DFT results

formula  space group  system  theory  remark  result  observed
ordered MnS₀.₅Se₀.₅  C2/m  +1.6% uniaxial strain parallel to [001]  DFT-PBEsol  -  first-shell S bond distance (max.) 2.563 angstrom; average lateral strain -0.444 %  -
HgSnSeTe  P4/mmm  -  DFT-PBEsol  doubtful: it includes the strain energy of another functional's geometry  ΔE_f -0.22 eV per atom  -
Sn3V2S2Se8  P3m1  -  revTPSS  -  magnetic moment 0.15 μB per atom  -
MgZn3Cd2O6  Cm  +2% biaxial strain in the (100) plane, other dimensions held  PW91  -  m_e* 0.13 m_e  -
delta2-molybdenum mononitride  -  ε_biax = +1% in the (0001) plane  DFT-PBEsol  -  cell parameter a 2.859 angstrom; c-axis length 5.612 angstrom; calculated density 9.190 g/cm3; average nearest-neighbor distance 2.166 angstrom; shortest N nearest-neighbour distance 2.166 angstrom; first-shell N bond distance (max.) 2.166 angstrom  unstrained MoN (hexagonal): density = 9.2 g/cm³ (298 K)
scandium aluminate  R32  ε_biax = -0.75% in the (10-10) plane  rigid-ion Morse (force field)  -  E_strain 1.404 meV atom⁻¹; average in-plane stress (tensile positive) -2.992 GPa  -
realgar (arsenic monosulfide)  P2₁/c  [010]–[001] shear strain: +5.4%  r2SCAN+D3(BJ)  -  m_h* (harmonic average over directions) 1.212 m_e; E_strain 2.949 meV atom⁻¹; shear stress 0.698 GPa  -
B2 YRh  Pm-3m  at 8 GPa  PW91  -  mean atomic volume 19.0 A^3/atom  YRh (Pm-3m) at ambient pressure: volume = 19.77 Å³/atom (diffraction)
α-quartz-type iron(III) phosphate  -  ε_biax = -0.5% in the (11-20) plane  DFT-PBEsol  not the ground state  mean atomic volume 14.1 A^3/atom  unstrained FePO4 (P3121): volume = 13.66 Å³/atom (293 K, diffraction)
MgCdZn₂O₄  Pmm2  -  DFT-r2SCAN  doubtful  m_h* (harmonic average over directions) 0.746 m_e  -
cubic Na3SbSe4  I-43m  +2% biaxial strain in the (001) plane  DFT-PBEsol  -  theoretical band gap E_g 0.90 eV  -
ordered Sc₀.₈₇₅In₀.₁₂₅N  P2/m  ε_biax = -3% in the (001) plane  PET-OMat-S+D3(BJ) (machine-learned potential)  -  E_strain 30.83 meV atom⁻¹; average in-plane stress (tensile positive) -15.15 GPa  -
NaAgMnO2  Cccm  -  PBE+U  -  magnetic moment 0.00 μB per atom  -
magnesia  Fm-3m  ε_biax = +1.2% in the (001) plane  DFT-PBE  -  calculated density 3.439 g/cm3; average nearest-neighbor distance 2.107 angstrom; shortest O nearest-neighbour distance 2.107 angstrom; first-shell O bond distance (max.) 2.149 angstrom; strain component in the direction normal to (001) -0.767 %  unstrained MgO (periclase, Fm-3m): density = 3.58 g/cm³ (298 K)
ordered K₀.₅Li₀.₅Te  P6₃/mmc  1 GPa  DFT-PBE  without LO-TO splitting  highest optical phonon frequency at Γ 197 cm-1  -
In₂GaAlO₆  R3  -  DFT-PBEsol  -  C33 275.9 GPa; C44 75.33 GPa; ν_VRH 0.314; longitudinal wave velocity of the polycrystalline aggregate 6.884 km s⁻¹; S-wave velocity of the polycrystalline material 3.583 km s⁻¹; Debye temperature from elastic constants 538.5 K  -
ordered Ge₀.₅Si₀.₅O₂  Cmmm  -  PET-MAD-S 1.6 (machine-learned potential)  -  mean atomic volume 8.5 A^3/atom  -
In₂AlGaS₆  R3  -  MACE-MPA-0 (machine-learned potential)  -  Hill shear modulus 17.10 GPa; Young's modulus (Voigt–Reuss–Hill average) 47.52 GPa; C11 118.9 GPa; C12 71.31 GPa; C13 39.51 GPa; C33 111.8 GPa  -
Sn₄C₃Ge  P3m1  4 GPa  rev-vdW-DF2  -  volume strain ε_V -4.012 %  -
Al₇As₄Sb₃  R3m  ε_biax = +1% in the (0001) plane, all other strains zero  DFT-PBE  -  m_h* (harmonic average over directions) 0.229 m_e; E_strain 2.247 meV atom⁻¹; average in-plane stress (tensile positive) 1.366 GPa  -
WTiS₃Se  P3m1  -  r2SCAN+rVV10  -  near-Fermi-level density of states (DOS, window half-width ≈ 0.2 eV) 0.261 states/eV per atom  -
aluminium niobate  P-42₁m  -  DFT-PBEsol  doubtful  m_h* (harmonic average over directions) 3.146 m_e  -
rhombohedral BaTiO3  R3m  -2.4% biaxial strain in the (0001) plane  rigid-ion Morse (force field)  doubtful  E_strain 18.67 meV atom⁻¹; average in-plane stress (tensile positive) -10.15 GPa  -
ZrSi₅C₆  P31m  -  DFT-PBE  -  bulk modulus B_0 197 GPa  -
Li₂MnCoAs₂  P-4m2  ε_biax = -2.4% in the (001) plane  DFT-PBE  doubtful  shortest Co nearest-neighbour distance 2.407 angstrom; strain component in the direction normal to (001) 1.827 %  -
Y₂ScInN₄  R3m  -  SevenNet-0+D3(BJ) (machine-learned potential)  -  mean atomic volume 13.2 A^3/atom  -
copper indium sulfide  R3m  -  DFT-r2SCAN  doubtful: it includes the strain energy of another functional's geometry  relative energy vs. the I-42d polymorph 69.98 meV atom⁻¹  -
Al₆NP₅  C222  -  GFN1-xTB (tight binding)  without LO-TO splitting  highest optical phonon frequency at Γ 425 cm-1  -
LaBi₂FeO₆  R3  -  DFT-PBE  doubtful  m_h* (harmonic average over directions) 2.147 m_e  -
Li₁₈Ga₅Si₃  P3m1  -  PET-OMat-S (machine-learned potential)  -  ΔE_f -0.25 eV per atom  -
Fe₃In  Pm-3m  -  PET-OMat-S (machine-learned potential)  without LO-TO splitting  highest optical phonon frequency at Γ 248 cm-1  -
ZnInGaTe₄  C2  ε_biax = +3% in the (001) plane  DFT-r2SCAN  -  theoretical band gap E_g 1.10 eV  -